Simulation summary

PBE+D3(BJ) predicts that Ti$_2$Sn$_3$S$_5$Se$_5$ in P3m1 ((0001) biaxial strain, ε$_∥$ = +3%, ε$_⊥$ = 0) has an average nearest-neighbour interatomic distance of 2.606 angstrom, a minimum first-shell coordination distance d$_{min}$ of S of 2.471 angstrom and a first-shell S bond distance (max.) of 2.615 angstrom.
AM05 gives HfSnO$_4$ in Cmmm (remark: doubtful: it includes the strain energy of another functional's geometry) a formation energy per atom of -2.56 eV per atom.
rSCAN gives NbC in P-6m2 (lattice fixed to that of NbN) a near-Fermi-level density of states (DOS, window half-width ≈ 0.2 eV) of 0.704 states/eV per atom and a mean magnitude of the group velocity on the Fermi surface of 4.180 10⁵ m/s.
DFT (PBE) predicts that TlGaSSe in P4/mmm (lattice fixed to that of TlInSSe) has a near-Fermi-level density of states (DOS, window half-width ≈ 0.2 eV) of 0.562 states/eV per atom and a mean magnitude of the group velocity on the Fermi surface of 6.348 10⁵ m/s.
DFT (PBE) predicts that C2Si5 in Imma (remark: doubtful) has an average electron effective mass of 0.33 m_e.
HSE06 hybrid DFT predicts that Al$_3$PAs$_2$ in P3m1 (+2.4% equibiaxial strain in (0001)) has a calculated bandgap of 2.08 eV.
SevenNet-l3i5 (machine-learned potential) predicts that Y$_2$MnCoO$_6$ in P-6m2 (+2% equibiaxial strain in (11-20)) (remark: not the ground state) has an average volume per atom of 13.1 A^3/atom.
PET-OMAD-S+D3(BJ) (machine-learned potential) gives KNbO$_3$ in Amm2 (uniaxial strain ε = +1% along [100]) an average volume per atom of 12.6 A^3/atom. In experiments on unstrained KNbO3 (Amm2), the volume is 12.94 Å³/atom (diffraction).
r2SCAN meta-GGA predicts that ordered Sc$_{0.5}$Ga$_{0.5}$N in P3m1 has a hole effective mass (harmonic mean over directions) of 2.457 m_e.
PBE0 predicts that ordered In$_{0.8}$Al$_{0.2}$P in R3m has a calculated bandgap of 2.43 eV. As measured, In0.8Al0.2P (P63mc) has a band gap of 1.8 eV (nanostructure, 300 K, broad cathodoluminescence peak assigned to the shell).
SCAN gives rhombohedral perovskite BiAlO$_3$ a calculated direct band gap of 3.337 eV.
r2SCAN meta-GGA gives Hf$_3$WSi$_8$ in Amm2 a near-Fermi-level density of states (DOS, window half-width ≈ 0.4 eV) of 0.372 states/eV per atom.